Computed values

optB88-vdW run on KPbCl3 (Pm-3m) finished: calculated E_gap = 2.16 eV
HSE06+D3(BJ) run on ordered Ge0.5Sn0.5Te2, two-dimensional (2D) nanosheet finished: calculated E_gap = 0.00 eV
DFT-PBEsol run on WSnS3Se, two-dimensional (2D) nanosheet finished: calculated E_gap = 0.00 eV
PBE0@PBE run on AlBN2 (Pmn21) finished: calculated E_gap = 6.24 eV
HSE06@PBE run on ordered Sn0.75Si0.25O2 (P2/m) finished: calculated E_gap = 3.23 eV
DFT-PBE run on TiSO5 (Pnma), -0.8% equibiaxial strain in (100) finished: calculated E_gap = 2.16 eV
HSE06+D3(BJ)+SOC run on SrCaAsI (Pmm2) finished: calculated E_gap = 1.38 eV
BLYP run on vacancy-ordered double perovskite Cs2WCl6 (Fm-3m) finished: calculated E_gap = 0.00 eV
HSE06@PBE run on W3MoS2Se6 (P3m1), -1% uniaxial strain along [1-100] finished: calculated E_gap = 1.08 eV
vdW-DF-cx run on RbAlO2 (Fd-3m) finished: calculated E_gap = 3.41 eV
HSE06@PBE run on ordered ZnS0.5Se0.5 (P3m1), uniaxial strain ∥ [0001]: -2.25% finished: calculated E_gap = 2.75 eV
DFT-PBEsol run on W2Hf3C5 (I-4m2) finished: calculated E_gap = 0.00 eV
DFT-PBE run on KSnO3 (P4mm), +5.4% shear deformation between [100] and [001] finished: calculated E_gap = 0.00 eV
DFT-PBE run on MgTiNi2Bi2 (R3m), -2% biaxial strain in the (0001) plane finished: calculated E_gap = 0.00 eV
DFT-PBEsol run on Hf3Si3N8 (R3), +1.12% shear deformation between [0001] and [1-100] (remark: doubtful: the k-points may have missed a band edge, or a crossing of bands) finished: calculated E_gap = 2.72 eV
DFT-r2SCAN run on ZrSi2N4 (Pm) finished: calculated E_gap = 2.48 eV
HSE06@PBE run on ZnSiSe3 (Cm), at 0.5 GPa finished: calculated E_gap = 1.16 eV
GW (G₀W₀@PBE) run on ordered GaP0.25As0.75 (P3m1), at 3 GPa finished: calculated E_gap = 1.34 eV; vs measured: GaP0.25As0.75 (alloy, F-43m): band gap 1.72 eV (film, photoluminescence)
HSE06@PBE run on InAl2PAs2 (Imm2), -2.4% equibiaxial strain in (010) finished: calculated E_gap = 1.84 eV
DFT-PBE run on TaNb2CN2 (P3m1), +1.5% biaxial strain in the (0001) plane finished: calculated E_gap = 0.00 eV
DFT-PBEsol run on Mg2SSe (P3m1), +2% uniaxial strain along [0001], other dimensions held finished: calculated E_gap = 2.59 eV
WC run on PtNiSi (P63/mmc), at 5 GPa finished: calculated E_gap = 0.00 eV; vs measured: PtNiSi (P-62m) at ambient pressure: band gap 0 eV (metallic, no gap)
DFT-PBEsol run on YRh2Si2 (I4/mmm) finished: calculated E_gap = 0.00 eV
WC run on CrN (Fm-3m), constrained to the NbN lattice finished: calculated E_gap = 0.00 eV
DFT-PBE run on ordered Ge0.5Si0.5O2 (C2) finished: calculated E_gap = 4.05 eV
optB86b-vdW run on LiZnAuSn (F-43m), at 3 GPa finished: calculated E_gap = 0.00 eV
PBE0@PBE run on PtPdS4, sheet, -3% biaxial strain in its plane finished: calculated E_gap = 2.34 eV
GLLB-SC run on Na6AsPS4Se4 (P1), -0.5% equibiaxial strain in (001) finished: calculated E_gap = 2.13 eV
DFT-PBE run on ordered CdS0.2Te0.8 (I4/mmm), at 1.5 GPa finished: calculated E_gap = 0.00 eV
revTPSS run on TiSn3S4Se4 (C2/m), +2% equibiaxial strain in (010) finished: calculated E_gap = 0.00 eV
DFT-r2SCAN run on Sr2Ga3Al5 (P2), at 1 GPa finished: calculated E_gap = 0.00 eV
HSEsol run on ordered AlP0.5As0.5 (P3m1) finished: calculated E_gap = 1.83 eV